First-principles data

Q: What does TPSS give for PtW3 (Pm-3n)?
A: The density of states within about 0.2 eV of the Fermi level is 0.892 states/eV per atom.

Q: What does AM05 give for Sn2InAuNi8 (P3m1) (at 16 GPa)?
A: The density of states within about 0.4 eV of the Fermi level is 0.795 states/eV per atom.

Task: estimate the PBEsol result for K3TeO3F3 (R3) ((0001)-plane biaxial strain: -1.5%).
Answer: volume 17.0 Å³ per atom

Q: What does AM05 give for V2Al (I4/mmm)?
A: The density of states within about 0.2 eV of the Fermi level is 0.905 states/eV per atom and the mean Fermi velocity is 2.856 10⁵ m/s.

Q: What does LDA give for InFe6Sb (P4/mmm) ((001)-plane biaxial strain: +3.6%)?
A: The net magnetic moment is 1.57 μB per atom.

Q: What does r2SCAN+rVV10 give for Pt2PdSi2 (P4/mbm) (remark: doubtful: it includes the strain energy of another functional's geometry)?
A: The formation energy is -0.51 eV per atom.

Q: What does HSE06 give for 4H-ZnS ((11-20)-plane biaxial strain: +1%)?
A: The onset of strong absorption (10 per μm) is 4.679 eV, the reflectance at 589 nm is 15.48 %, the refractive index at 589 nm is 2.298, the extinction coefficient at 589 nm is 0.000, the refractive index at 193 nm is 2.940 and the extinction coefficient at 193 nm is 1.200.
As measured, unstrained ZnS (phase not stated) has a refractive index of 2.36 (optical region).

Task: estimate the PBEsol result for Mg3La3RuPd2 (P-62m).
Answer: formation energy -0.45 eV per atom

Task: estimate the revTPSS result for Fe3Ir (P63/mmc) (remark: doubtful: it includes the strain energy of another functional's geometry).
Answer: formation energy 0.04 eV per atom

Task: estimate the PBEsol result for cubic PbTiO3 (Pm-3m).
Answer: volume 12.1 Å³ per atom
Experimentally, PbTiO3 (P4mm) has a volume of 12.62 Å³/atom (298 K, diffraction).

Q: What does HSE06 give for A15 SnNb3 (Pm-3n)?
A: The theoretical band gap is 0.00 eV.
When SnNb3 (Pm-3n) is measured, the band gap is 0 eV (A15, a metal, no gap).

Q: What does r²SCAN give for MgNiGa (I4mm)?
A: The bulk modulus is 90 GPa.

Q: What does HSE06+D3 give for GaAlS2Se (Cmc2_1) ((010)-plane biaxial strain: +1.6%)?
A: The mean electron effective mass is 0.42 electron masses.

Q: What does rev-vdW-DF2 give for Pt4TaS6Se4 (P3m1)?
A: The volume is 19.8 Å³ per atom.

Q: What does PBEsol give for SnP2 (Pa-3)?
A: The volume is 20.8 Å³ per atom.

Task: estimate the PBEsol result for Al6Ta5 (Cmmm).
Answer: density of states within about 0.4 eV of the Fermi level 0.512 states/eV per atom

Q: What does PBEsol give for TiSiGe (Fdd2) (+2% strain applied along the [100] axis)?
A: The density of states within about 0.2 eV of the Fermi level is 0.357 states/eV per atom and the uniaxial stress, positive in tension is 4.830 GPa.

Q: What does r²SCAN give for ordered Mg0.2Cd0.8S0.6Te0.1Se0.3 (Pm) (at 6 GPa)?
A: The mean electron effective mass is 0.17 electron masses.

Q: What does PBEsol give for CoTa2W (R-3m)?
A: The volume is 15.6 Å³ per atom.

Q: What does PBEsol give for SbGaO3 (Pnma)?
A: The onset of strong absorption (10 per μm) is 2.597 eV, the reflectance at 589 nm is 26.65 %, the refractive index at 589 nm is 3.134, the extinction coefficient at 589 nm is 0.018, the refractive index at 193 nm is 2.067 and the extinction coefficient at 193 nm is 1.733.

Q: What does DD-RSH-CAM give for PbMg2Cl6 (P-31m)?
A: The theoretical smallest direct gap is 6.517 eV.

Q: What does r²SCAN give for RhMnZrGe (F-43m)?
A: The bulk modulus is 197 GPa.

Task: estimate the r²SCAN result for Co3Pt3Cu (Cm).
Answer: density of states within about 0.2 eV of the Fermi level 0.728 states/eV per atom, spin polarisation near the Fermi level -59.01 % and largest spin moment on one atom 2.141 μB

Q: What does r²SCAN give for CuMn4V5 (P4/mmm)?
A: The formation energy is -0.06 eV per atom.